Computed values

grossular (Ca3Al2Si3O12); BLYP (remark: of the electrons alone, at long wavelengths); refractive index: 1.78; birefringence: 0.000; vs measured: refractive index 1.73 (grossular garnet, polycrystal, at 589 nm, massive green natural material)
rhombohedral B4C (space group R-3m); revPBE (remark: of the electrons alone, at long wavelengths); refractive index: 2.88; birefringence: 0.302; vs measured: refractive index 3.231 (trigonal, at 589 nm)
LiMgPO4 (space group Pnma); GGA-PBEsol (remark: of the electrons alone, at long wavelengths); refractive index: 1.65; birefringence: 0.0205
α-SnSe, lattice parameters and atomic positions from r2SCAN+rVV10; r2SCAN+rVV10 with independent particles and HSE06's gap (remark: at long wavelengths); refractive index: 3.84; birefringence: 0.190; vs measured: refractive index 3.8 (at 589 nm)
monoclinic CaCuP2O7 (space group P21/c, No. 14), structure optimized with r2SCAN+U; HSE06 hybrid DFT (remark: on the structure from r²SCAN+U, of the electrons alone, at long wavelengths); refractive index: 1.68; birefringence: 0.0586
cubic BN (space group F-43m, No. 216); revPBE (remark: of the electrons alone, at long wavelengths); refractive index: 2.15; birefringence: 0.000; vs measured: refractive index 2.1 (300 K, infrared); BN (hexagonal layered (hBN), P63/mmc): size of the birefringence 0.9 (single crystal, at 250 nm, optically negative, imaging spectroscopic ellipsometry)
SmAlO3 (space group Pnma); r2SCANh (remark: of the electrons alone, at long wavelengths); refractive index: 1.99; birefringence: 0.0366
trigonal Sr5Nb4O15 (space group P-3c1, No. 165); GGA-PBE (remark: of the electrons alone, at long wavelengths); refractive index: 2.20; birefringence: 0.152
orthorhombic InBr (space group Cmcm, No. 63), lattice parameters and atomic positions from r2SCAN+rVV10; GGA-PBEsol (remark: on the structure from r²SCAN+rVV10, of the electrons alone, at long wavelengths); refractive index: 2.89; birefringence: 0.376
monoclinic BaCuB2O5 (space group C2, No. 5), geometry from r2SCAN with Grimme's D3 correction; HSE06 hybrid DFT (remark: on the structure from r²SCAN+D3, of the electrons alone, at long wavelengths); refractive index: 1.72; birefringence: 0.179
orthorhombic BiMg2VO6 (space group Pnma, No. 62); revPBE (remark: of the electrons alone, at long wavelengths); refractive index: 1.96; birefringence: 0.180
rhombohedral PrAlO3 (space group R-3c, No. 167), crystal structure from r2SCAN with D4 dispersion; r2SCAN meta-GGA (remark: of the electrons alone, at long wavelengths); refractive index: 2.07; birefringence: 0.0210
manganocolumbite (MnNb2O6); GGA-PBE (remark: of the electrons alone, at long wavelengths); refractive index: 2.64; birefringence: 0.156
InN; HSE06+D3 (remark: of the electrons alone, at long wavelengths); refractive index: 2.63; birefringence: 0.0358; vs measured: refractive index 2.56 (wurtzite, at 589 nm)
α-KNO3; HSE06+D3 (remark: of the electrons alone, at long wavelengths); refractive index: 1.43; birefringence: 0.156; vs measured: refractive index 1.335 (at 589 nm, lower of two listed indices), size of the birefringence 0.17 (orthorhombic nitre, at 589 nm)
wolframite-type MnMoO4, crystal structure from r2SCAN with D4 dispersion; HSE06 hybrid DFT (remark: on the structure from r²SCAN+D4, of the electrons alone, at long wavelengths); refractive index: 2.51; birefringence: 0.285; vs measured: MnMoO4 (C2/m): refractive index 2.11 (mean index, strongly birefringent)
orthorhombic RbTiO(AsO4) (space group Pna21, No. 33), crystal structure from r2SCAN with D4 dispersion; r2SCAN meta-GGA (remark: of the electrons alone, at long wavelengths); refractive index: 1.89; birefringence: 0.111; vs measured: refractive index 1.9184 (at 633 nm, greatest principal value), size of the birefringence 0.0782 (at 1064 nm)
tetragonal PbO (space group P4/nmm, No. 129); PBE0 (remark: of the electrons alone, at long wavelengths); refractive index: 2.21; birefringence: 0.0696; vs measured: refractive index 2.665 (litharge), size of the birefringence 0.13 (litharge, at 671 nm, ordinary minus extraordinary index, Li light)
spinel CdIn2S4; r2SCAN meta-GGA (remark: of the electrons alone, at long wavelengths); refractive index: 2.52; birefringence: 0.000; vs measured: refractive index 2.55
wurtzite CdSe (space group P63mc); RPBE (remark: of the electrons alone, at long wavelengths); refractive index: 2.73; birefringence: 0.0135; vs measured: refractive index 2.49, size of the birefringence 0.0195 (single crystal, at 2600 nm)
antifluorite Mg2Sn, using the r²SCAN-relaxed structure; r2SCAN with independent particles and r2SCAN's gap (remark: at long wavelengths); refractive index: 3.95; birefringence: 0.000; vs measured: refractive index 4.2 (at 550 nm, approximate value)
monoclinic CaSnSiO5 (space group C2/c, No. 15), crystal structure from r2SCAN with D4 dispersion; r2SCAN meta-GGA (remark: of the electrons alone, at long wavelengths); refractive index: 1.79; birefringence: 0.0478; vs measured: refractive index 1.784 (malayaite, at 589 nm, single value given for biaxial mineral)
antimonselite (Sb2Se3), lattice parameters and atomic positions from r2SCAN+rVV10; r2SCAN meta-GGA (remark: of the electrons alone, at long wavelengths); refractive index: 3.88; birefringence: 1.11; vs measured: refractive index 4.939 (at 800 nm, crystalline state, ellipsometry)
ZrO2 (space group P42/nmc), on the r2SCAN structure; r2SCAN with independent particles and r2SCAN's gap, at 589 nm; refractive index: 2.32; birefringence: 0.131; vs measured: ZrO2 (phase not stated): size of the birefringence 0.07; ZrO2 (tetragonal, P42/nmc): refractive index 2.05 (film, visible region, approximate)